compound & symmetry & functional & V/N [Å^3/atom] & lab value \\
\hline
rocksalt NZr & - & r2SCAN & 12.1 & volume = 11.99 Å³/atom (diffraction) \\
Pd & Fm-3m & r2SCAN & 15.1 & volume = 14.71 Å³/atom (diffraction) \\